DFT results

Within PBEsol, Rb3NbSe3Te (R3m) is found to have a computed band gap of 1.7 eV.
CdScAsS (R3m) was studied in HSE06, where its energy of formation equals -1.0 eV per atom.
ZnPbPAs (R3m) was studied in PBEsol (remark: metallic, and in good metals electrons carry most of the heat; the lattice part leaves out scattering by electrons, so may be too high), where its lowest optical phonon at the zone centre (negative if imaginary) equals 41.51 cm⁻¹, its mean lattice thermal conductivity at 300 K equals 12.43 W/(m K), its lattice thermal conductivity across the c axis at 300 K equals 14.88 W/(m K), its lattice thermal conductivity along the c axis at 300 K equals 7.518 W/(m K) and its mean lattice thermal conductivity at 300 K with a single isotope of each element equals 12.77 W/(m K).
KLi2SbSe3S (Cm) was studied in r2SCANh, where its computed smallest direct gap equals 2.219 eV.
Within AM05, TiNbGa2 intermetallic (P4/mmm) is found to have a computed band gap of 0.0 eV.
Within LDA (VWN), ordered Sc0.5In0.5N (P-4m2) (remark: doubtful: it includes the strain energy of another functional's geometry) is found to have an energy of mixing from InN and ScN in the F-43m structure of 7.268 meV/atom.
Within LDA, TiSeHI (R3m) is found to have a mean electron mass of 0.79 electron masses.
In3AlP3Sb (Pmm2) was studied in revTPSS, where its volume equals 27 Å³ per atom.
Within r2SCAN, MgSiSb2 (I-42d) is found to have a volume of 30 Å³ per atom.
Within HSE06, lanthanum zinc oxide (La2ZnO2) (I4/mmm) is found to have a computed band gap of 0.0 eV.
Within r2SCAN, zirconium vanadium nitride (Zr3V3N4) (R32) is found to have a density of 6.673 g/cm³, a mean distance to the nearest neighbour of 2.092 Å, a lattice constant a of 5.275 Å, a lattice constant c of 14.95 Å and a mean distance from the V site to its 4 nearest neighbours of 2.055 Å.
Li2Zn2AsP (Cm) (+2.4% uniaxial strain along [100]) was studied in SevenNet-l3i5 (machine-learned potential), where its volume equals 16 Å³ per atom.
Within PET-OMat-S (machine-learned potential), BaLaZn2Sn2 intermetallic (P-3m1) (remark: without LO-TO splitting) is found to have a top optical phonon of 177 cm⁻¹.
Pt (Fm-3m) (+3% uniaxial strain along [111]) was studied in PBEsol, where its density of states within about 0.2 eV of the Fermi level equals 1.751 states/eV per atom, its mean Fermi velocity equals 4.315 10⁵ m/s, its Drude plasma energy (mean over directions) equals 8.887 eV, its Drude plasma energy (in the basal plane) equals 9.165 eV, its Drude plasma energy (along c) equals 8.303 eV and its resistivity times mean free path, ρλ (mean over directions) equals 3.571 10⁻¹⁶ Ω m². Experimentally, unstrained Pt (Fm-3m) has a plasma energy of 5.1 eV and a plasma energy of 5.15 eV (Drude fit by eye to infrared optical constants). Experimentally, unstrained Pt (fcc, Fm-3m) has a plasma energy of 5.15 eV (optical).
Within SevenNet-l3i5 (machine-learned potential), Ba2RuZnN (P4/mmm) (remark: doubtful: it relaxed to a cell whose proportions differ from the given one's by over 8%) is found to have a shear modulus (Hill average) of 21.05 GPa, a Young's modulus (Hill average) of 55.81 GPa, an elastic constant C11 of 66.76 GPa, an elastic constant C12 of 14.69 GPa, an elastic constant C13 of 34.09 GPa and an elastic constant C33 of 294.8 GPa.
Within SevenNet-0+D3(BJ) (machine-learned potential), LaYNb2O8 (I-4) (remark: doubtful: the cell is unstable against strain in DFT) is found to have an elastic constant C11 of 196.6 GPa, an elastic constant C12 of 112.6 GPa, an elastic constant C13 of 70.84 GPa, an elastic constant C33 of 170.0 GPa and an elastic constant C44 of 33.93 GPa.
Within r2SCAN, GaVO4 (Cmcm) is found to have a volume of 11 Å³ per atom.
Within PET-OMAD-S (machine-learned potential), L12 Pt3In (Pm-3m) (-0.8% biaxial strain in the (111) plane) is found to have a lowest optical phonon at the zone centre (negative if imaginary) of 107.4 cm⁻¹.
palladium boride (Pd2B) (C2/m) was studied in SevenNet-0 (machine-learned potential) (remark: doubtful: it relaxed to a cell whose proportions differ from the given one's by over 8%), where its energy of formation equals -0.2 eV per atom.
Ti4Ru3Al intermetallic (Pmmm) was studied in PBEsol, where its resistivity at 300 K equals 30 μΩ cm.
Within r2SCAN, LaGeN2F (Cmcm) (remark: without LO-TO splitting) is found to have a top optical phonon of 978 cm⁻¹.
Within MS-B86bl, GaB4P4Sb (I-4) is found to have a hole mass (harmonic mean over directions) of 0.381 m_e.
Al2ScPd2 intermetallic (C2/m) was studied in HSE06, where its volume equals 17 Å³ per atom.
Within r2SCAN, wurtzite ZnS (P63mc) (at 4 GPa) is found to have a volume of 19 Å³ per atom. When ZnS (P63mc) at ambient pressure is measured, the volume is 19.81 Å³/atom (diffraction).
lead niobium oxide (PbNb2O6) (C2/m) was studied in r2SCAN, where its static permittivity equals 29. When PbNb2O6 (Amm2) is measured, the static permittivity is 225 (poled ceramic).
molybdenum silicide (Mo2Si) (I4/mcm) (+5.4% shear strain between [100] and [001]) was studied in PET-OMAD-S (machine-learned potential), where its lowest optical phonon at the zone centre (negative if imaginary) equals 159.8 cm⁻¹.
Within MS-B86bl, niobium oxide (Nb2O5) (C2/m) (remark: doubtful: it relaxed to a cell whose proportions differ from the given one's by over 8%) is found to have a computed smallest direct gap of 3.005 eV. When Nb2O5 (orthorhombic T-phase, Pbam) is measured, the band gap is 3.42 eV (powder, UV-vis spectroscopy).
LaGaSe2 (P21) (+3% biaxial strain in the (001) plane) was studied in HSE06, where its lattice constant a equals 4.268 Å, its lattice constant b equals 7.113 Å, its lattice constant c equals 7.186 Å, its density equals 5.806 g/cm³, its mean distance to the nearest neighbour equals 2.700 Å and its shortest distance from Ga to its first shell of neighbours equals 2.508 Å.
strontium magnesium silver silicide (SrMgAg2Si2) (P-3m1) was studied in HSEsol (remark: without LO-TO splitting), where its top optical phonon equals 267 cm⁻¹.
Zn8SeTe7 (P-4m2) was studied in PBEsol, where its energy of formation equals -0.4 eV per atom.
Within PBEsol, IrCoCu2Al4 intermetallic (Cmm2) (remark: without LO-TO splitting) is found to have a top optical phonon of 518 cm⁻¹.
Hg3Cu intermetallic (Pm-3m) was studied in PBEsol, where its density of states within about 0.4 eV of the Fermi level equals 0.351 states/eV per atom and its highest zone-centre vibration of the computed cell equals 139.9 cm⁻¹.